Calculations on MgCoNi (Amm2) with r2SCAN yield a shear modulus of 60 GPa and a Young's modulus of 156 GPa.
With r2SCAN, we obtain for Ba2Hf3O8 (C2/m) a density of 7.31 g/cm³, an energy above competing phases of 104 meV/atom and a cohesive energy of 7.11 eV/atom.
With HSE06, we obtain for CdAl4Sb4S (Imm2) a calculated least direct gap of 1.75 eV and a calculated band gap with spin-orbit coupling of 1.63 eV.
Calculations on Pt as a dilute alloying solute in FeCo (Fd-3m) with r2SCAN yield a heat of solution of Pt of -0.21 eV, a heat of solution of Pt at saturation of 0.21 eV and a change of volume by one atom of Pt of 5.1 Å³.
Calculations on Cd24Zn7NiO32 (Cm) with r2SCAN (remark: the magnetic order is undecided) yield a magnetic moment of 0.04 μB/atom.
With r²SCAN+rVV10, with faces that a learned potential relaxed and DFT didn't, we obtain for Sc4BiS2 (Cmcm) a formation energy of a 5 nm particle, from slabs that a learned potential relaxed and DFT didn't of -1.342 eV per atom.
With r2SCAN, we obtain for RuS (F-43m) a volume of 17.3 Å³/atom.
Calculations on BiAl2Se4 (P4/nnc) with HSEsol yield a calculated band gap of 2.98 eV.
Calculations on Tl3VSe4 (I-43m) with r2SCAN yield an electrons' distance to the next band at their edge of 0.28 eV, a holes' least distance to the next band, among the states near their edge of 0.00 eV, a hole mass in the lightest direction of 1.58 mₑ, a hole mass in the heaviest direction of 1.58 mₑ, a distance from the holes' edge to the other spin's of 0.00 eV and a holes' distance to the next band at their edge of 0.00 eV.
Calculations on CaGeF6 (R-3) with r²SCAN+rVV10 yield a volume of 13.3 Å³/atom.
With the study of doping limits (r²SCAN+rVV10, against HSE06's band edges), we obtain for BiSb7Te12 (C2/m) a n-type doping limit below the conduction-band bottom of 0.18 eV and a p-type doping limit above the valence-band top of -0.48 eV.
Calculations on In2S3 (P6_1) with HSE06 yield a calculated band gap of 2.78 eV. In the lab, In2S3 (I41/amd) shows a band gap of 2.1 eV.
Calculations on alpha-CuInSe2 with HSE06+D3 yield a volume of 23.7 Å³/atom. Measurements on it find a volume of 24.29 Å³/atom (diffraction).
With r²SCAN+rVV10, we obtain for Ag2SeO4 (Fddd) a density of 6.12 g/cm³, an energy above competing phases of -51 meV/atom and a cohesive energy of 3.49 eV/atom.
With PBEsol, we obtain for Pa15SnN16 (Im-3m) a bulk modulus of 223 GPa.
Calculations on Cs2Pb2Se3 (C2/c) with r²SCAN+rVV10 yield a volume of 36.4 Å³/atom.
Calculations on a (111) slab of Co2Te3O8 (C2/c) with r2SCAN yield an adsorption energy of whole NH3 in the try's functional of -1.13 eV.
With RPA on RPBE's orbitals, for r²SCAN+rVV10's lowest face, we obtain for Sc2BiO (P4/nmm) a surface energy by the RPA of 0.66 J/m².
With r2SCAN, we obtain for Hg as a dilute alloying solute in HfTa5C6 (C2/m) a heat of solution of Hg of 5.90 eV, a heat of solution of Hg at saturation of 5.90 eV and a change of volume by one atom of Hg of 6.5 Å³.
Calculations on Hf15SiO32 (P1) with HSE06 yield a calculated band gap of 5.80 eV.
With the study of a defect (r²SCAN+rVV10, against HSE06's band edges, with one trapped carrier's self-interaction removed), we obtain for the As self-interstitial in ordered GaSb0.25As0.75 (P-43m) a defect's formation energy in mid-gap, under the growth that favours it of 3.39 eV and an interstitial's formation energy in mid-gap, from its element of 2.92 eV.
With PBEsol, we obtain for Ti8CN7 (Fm-3m) a volume of 9.4 Å³/atom.
Calculations on CaCd3Se4 (P-43m) with the study of doping limits (r²SCAN+rVV10, against HSE06's band edges) yield a n-type doping limit below the conduction-band bottom of -0.30 eV, a p-type doping limit above the valence-band top of 0.32 eV and a lower doping limit of -0.30 eV.
With an estimate of Ce³⁺'s light (PBEsol ΔSCF and a learned potential's force constants), we obtain for Ca2(O2)F2 (C2/m) an estimated Stokes shift of Ce³⁺ of 0.66 eV and an estimated width of each of Ce³⁺'s two emission bands at 300 K of 347 meV.